Computed values

compound & space group & system & method & remark & calculated E$_{g}$^dir [eV] & experiment \\
\hline
trigonal In$_{2}$GaN$_{3}$ & P3m1 & - & HSEsol & - & 1.013 & - \\
trigonal Mg$_{3}$SbBi & P3m1 & -1.6% (0001) biaxial strain & PBEsol & - & 0.697 & - \\
Li6O2ClI & P4/mmm & - & r2SCAN & - & 4.949 & - \\
Pb6Se5Te & P3m1 & - & HSE06 & - & 1.424 & - \\
ordered Hf$_{0.5}$Zr$_{0.5}$Se$_{2}$ & - & sheet, in-plane ε$_{xx}$ = ε$_{yy}$ = +0.8% & HSE06@PBE & - & 1.378 & - \\
monoclinic titanium orthosilicate & P2 & - & PBEsol0 & - & 6.330 & - \\
sphalerite zinc selenide & - & - & HSE06@PBE & - & 2.131 & band gap = 2.7 eV (bulk) \\
monoclinic SnPI & Cm & shear strain of +1.12% between the [010] and [001] directions & HSE06@PBE & - & 1.077 & - \\
cubic mercury sulfide & F$\bar{4}$3m & cell parameters taken from HgSe & r2SCAN+SOC & doubtful: the gap is so narrow that the bands may be crossed or inverted & 0.064 & HgS (F-43m): optical gap = 0.54 eV (film, absorption edge from transmission and reflection) \\
tetragonal ordered Mg$_{0.25}$Zn$_{0.75}$O & I$\bar{4}$2m & +2.4% (001) biaxial strain & r2SCAN & - & 1.728 & Mg0.25Zn0.75O (alloy, P63mc): band gap = 3.83 eV (film, optical absorption) \\
RbBr & Fm-3m & on the lattice of KBr & HSE06 & - & 5.700 & unstrained RbBr (Fm-3m): band gap = 7.2 eV \\
NaBH8O7 & P-1 & - & LDA & - & 3.872 & - \\
Y3Sc4GaN8 & Pmmm & +2% uniaxial strain along [100], other dimensions held & HSE06+D3(BJ)-ATM & - & 1.134 & - \\
ordered PbSe$_{0.5}$S$_{0.5}$ & - & sheet & r2SCAN & - & 1.685 & - \\
CdZn3S2Se2 & P3m1 & -3.6% biaxial strain in the (0001) plane & WC & - & 0.482 & - \\
N-melilite (Y$_{2}$Si$_{3}$N$_{4}$O$_{3}$) & - & - & HSE06@PBE & - & 4.846 & - \\
trigonal ZrSnO$_{4}$ & P$\bar{3}$m1 & +0.75% (0001) biaxial strain & HSE06@PBE & - & 3.563 & - \\
rhombohedral ordered NaTa$_{0.5}$Nb$_{0.5}$O$_{3}$ & R3 & +2% (0001) biaxial strain & HSE06@PBE & - & 4.351 & - \\
rhombohedral Mg$_{2}$LaTaO$_{6}$ & R$\bar{3}$ & -2% (0001) biaxial strain & HSE06@PBE & - & 6.351 & - \\
trigonal Al$_{5}$GaN$_{6}$ & P31m & - & GW (G₀W₀@PBE) & - & 5.327 & - \\
Hf3ZrSe8 & P2/m & +1.5% biaxial strain in the (100) plane, other dimensions held & HSE06@PBE & - & 1.228 & - \\
tetragonal Y$_{2}$NClI$_{2}$ & P$\bar{4}$m2 & - & HSE06 & - & 1.458 & - \\
CdZn4Se5 & I-4m2 & -3% biaxial strain in the (100) plane & r2SCAN & - & 1.596 & Cd0.2Zn0.8Se (alloy, zincblende, F-43m): band gap = 2.37 eV (film, 300 K, spectroscopic ellipsometry) \\
tetragonal ordered Cd$_{0.25}$Zn$_{0.75}$S$_{0.5}$Te$_{0.5}$ & P$\bar{4}$m2 & -1.6% (001) biaxial strain & PBE & - & 0.700 & - \\
trigonal ordered Cd$_{0.8}$Hg$_{0.2}$S & P3m1 & P3m1 ordering, 20% unlike pairs & r2SCAN & - & 0.799 & - \\
rhombohedral Hf$_{2}$PtNiSn$_{2}$ & R3m & - & GW (G₀W₀@PBEsol) & - & 1.382 & - \\
Mg2GeZnO4 & Amm2 & - & PBE & - & 2.043 & - \\
orthorhombic Ba$_{2}$TiPbO$_{6}$ & Amm2 & -3% uniaxial strain parallel to [100] & HSE06 & - & 2.994 & - \\
monoclinic ordered GeS$_{0.25}$Se$_{0.75}$ & Pm & +1% uniaxial strain parallel to [100] & r2SCAN+rVV10 & - & 1.141 & - \\
spinel CdAl2O4 & Fd-3m & +1.6% uniaxial strain along [001] & LDA (VWN) & - & 2.702 & - \\
SnGe3Se4 & Pm & - & LAK & - & 1.212 & - \\
KNbO3 & Pm-3m & +1% biaxial strain in the (001) plane & HSE06@PBE & - & 4.012 & - \\